First-principles data

[r²SCAN] Al4C2SeS [Pc, No. 7]: formation energy = -0.65 eV atom⁻¹
[r²SCAN] quaternary Heusler MnCoRhSn [F-43m]: formation energy = -0.37 eV atom⁻¹
[r²SCAN+U] Ba16LaMn7O32 [C2/m, No. 12] (remark: the magnetic order is undecided): total magnetic moment per atom = 0.00 μB/atom
[GGA-PBEsol] Rh2Pd13 [P-1, No. 2]: ρ = 12.21 g/cc, signed distance to the hull of all other phases (positive above) = 34 meV atom⁻¹, Fermi-level density of states = 2.17 per eV per atom
[r²SCANh] MgTi4N5 [I4/m, No. 87]: total magnetic moment per atom = 0.00 μB/atom
[r²SCAN] Zr2WSi2 [P4/mbm, No. 127]: specific surface energy of the easiest face in its most favourable termination = 2.09 J m⁻²
[r²SCAN] monoclinic Ba2MgSi2O7: calculated bandgap energy = 5.23 eV; vs experiment: Ba2MgSi2O7 (phase not stated): band gap = 7.44 eV (approximate, host of Eu-doped phosphor, photoluminescence excitation)
[r²SCAN] Ba15CdO4F24 [Cm, No. 8], (24-1)-oriented surface: E_surf = 0.36 J m⁻²
[r²SCANh] ErY7Ta24N48 [Cm, No. 8] (remark: 4f moments left out): total magnetic moment per atom = 0.00 μB/atom
[LDA] WAlSi [P3212, No. 153], (11-22)-oriented surface: work function Φ = 4.78 eV
[r²SCAN] La6Ir3Ga [P21/m]: ρ = 8.20 g/cc, signed distance to the hull of all other phases (positive above) = 25 meV atom⁻¹, cohesive energy per atom = 5.48 eV atom⁻¹, Fermi-level density of states = 0.60 per eV per atom
[r²SCAN] CuGaTeS [Cc, No. 9], (11-1)-oriented surface: E_surf = 0.42 J m⁻²
[r²SCAN] thortveitite-type Cd2As2O7: volume per atom = 13.8 Å³ per atom; vs experiment: volume = 13.55 Å³/atom (293 K, diffraction)
[r²SCAN+rVV10] In5Sn2Bi5 [C2/m, No. 12], (31-3)-oriented surface: work function Φ = 4.02 eV
[r²SCANh] Au8Sc7RhS16 [R-3m]: volume per atom = 22.1 Å³ per atom
[HSEsol] K8Ag8Bi7ScCl40 [P-1, No. 2]: calculated band gap in the presence of spin-orbit coupling = 2.78 eV, ρ = 3.48 g/cc, signed distance to the hull of all other phases (positive above) = 16 meV atom⁻¹